MgZnO2 (P-6m2) was studied in DFT-HSE06, where its computed direct band gap equals 3.794 eV. When MgZnO2 (alloy, P63mc) is measured, the band gap is 4.5 eV (film).